Computed values

crystal & symmetry & system & method & remark & result & experimental value \\
\hline
SrScIn & P4/nmm & - & r2SCAN & - & lattice parameter a 5.034 Å; c lattice constant 7.664 Å; volumetric mass density 4.230 g/cm3; average nearest-neighbor distance ⟨d_NN⟩ 3.116 Å; average bond length from In to its 4 closest atoms 2.968 Å & - \\
AgAuCu2Cs4 & Pmm2 & - & MACE-MPA-0 (machine-learned potential) & - & G_H 5.60 GPa; Young's modulus (Voigt–Reuss–Hill average) 14.46 GPa; maximum zone-centre phonon frequency ω_max of the modelled cell 169.8 cm-1; Poisson's ratio (Hill) 0.290; polycrystalline longitudinal sound velocity 2.021 km/s; transverse wave speed c_T in a polycrystalline solid 1.099 km/s & - \\
Al2BaS4 & I422 & - & HSE06 & - & calculated bandgap energy 4.93 eV & Al2BaS4 (cubic, Pa-3): band gap 4.1 eV \\
FeSi2 & P42/mnm & on the lattice of FeGe2 & evGW0@r2SCAN & - & calculated E_g^dir 1.001 eV & unstrained FeSi2 (β, Cmce): smallest direct gap 0.87 eV (298 K, optical measurements) \\
In2AuZr & P4/mmm & - & HSE06 & - & Θ_D (elastic) 262.7 K & - \\
LiCN & R3m & - & GW (G0W0 from r2SCAN) & - & calculated bandgap energy 8.84 eV & - \\
CaMg2La & Fm-3m & - & LDA (VWN) & - & N(E) within ~0.2 eV of E_F 0.990 states/eV per atom; average band velocity magnitude at E_F 3.293 10⁵ m/s & - \\
CaFe2Al3 & P4/mmm & +1.12% shear strain between [110] and [001] & rev-vdW-DF2 & - & N(E) within ~0.2 eV of E_F 0.932 states/eV per atom; spin polarisation near the Fermi level -55.83 %; largest on-site spin moment 0.543 Bohr magnetons; strain energy per atom 0.493 meV atom⁻¹; shear stress σ_s 0.934 GPa & - \\
HfTiSb & I4mm & - & PBEsol & - & formation energy -0.45 eV atom⁻¹ & - \\
C3S2 & Cmce & at 1 GPa & r2SCANh & - & calculated bandgap energy 2.48 eV & - \\
HgBaAsH & P4/nmm & -0.5% biaxial strain in the (001) plane & HSE03 & doubtful: it relaxed to a cell whose proportions differ from the given one's by over 8% & N(E) within ~0.2 eV of E_F 0.070 states/eV per atom; strain energy per atom 0.251 meV atom⁻¹; mean in-plane stress σ_∥ (positive = tensile) -0.357 GPa & - \\
Cd2MgTe3 & Pm & - & PBEsol & - & mean atomic volume 33.9 A^3/atom & - \\
η-Ti3N2 & R-3m & - & r2SCAN & - & N(E) within ~0.2 eV of E_F 0.408 states/eV per atom & - \\
WCs2O2S2 & C2/c & -0.75% biaxial strain in the (001) plane & PET-OMat-S (machine-learned potential) & - & mean atomic volume 31.5 A^3/atom & - \\
RbYIn2F6 & R3 & at 1.5 GPa & PET-OMat-S (machine-learned potential) & - & mean atomic volume 20.3 A^3/atom & - \\
SnBe2GeSb2As2 & C2 & - & r2SCAN & without LO-TO splitting & highest phonon wavenumber at q = 0 (without LO–TO splitting) 513 cm-1 & - \\
TaScSr2O6 & I4/m & - & PBEsol & - & mean atomic volume 12.9 A^3/atom & - \\
V2CoC & R3m & - & PET-OMat-S (machine-learned potential) & - & elastic stiffness coefficient c44 44.63 GPa; Poisson's ratio (Hill) 0.329; polycrystalline longitudinal sound velocity 6.757 km/s; transverse wave speed c_T in a polycrystalline solid 3.412 km/s; Θ_D (elastic) 514.0 K & - \\
YTaN2 & R-3m & - & LDA & - & calculated bandgap energy 0.00 eV & - \\
SnCa3S4 & P4/mmm & - & r2SCAN & - & hole effective mass (harmonic mean over directions) 0.102 m0 & - \\
quaternary Heusler MnCoNiSn & F-43m & -0.5% biaxial strain in the (001) plane & HSE06 & - & net magnetization 1.51 Bohr magnetons per atom & unstrained MnCoNiSn (F-43m): saturation moment per atom 1.2 μB (5 K, magnetisation isotherm to 50 kOe) \\
CuNa2AsS4 & I-42m & - & HSE06 & - & volumetric mass density 2.804 g/cm3; average nearest-neighbor distance ⟨d_NN⟩ 2.341 Å; lattice parameter a 5.387 Å; c lattice constant 12.76 Å; Na-site bond length averaged over the 4 nearest neighbours 2.713 Å & - \\
zinc blende MgSe & F-43m & - & LDA & - & polycrystalline longitudinal sound velocity 4.617 km/s; transverse wave speed c_T in a polycrystalline solid 2.145 km/s; Θ_D (elastic) 244.6 K & - \\
GaIn2TeSe2 & P3m1 & +1.6% uniaxial strain along [11-20] & r2SCAN+D3(BJ) & - & lattice parameter a 4.041 Å; c lattice constant 25.23 Å; volumetric mass density 5.392 g/cm3; average nearest-neighbor distance ⟨d_NN⟩ 2.631 Å; minimum first-shell coordination distance d_min of In 2.599 Å; maximum distance from In to its first-shell neighbors 2.789 Å & - \\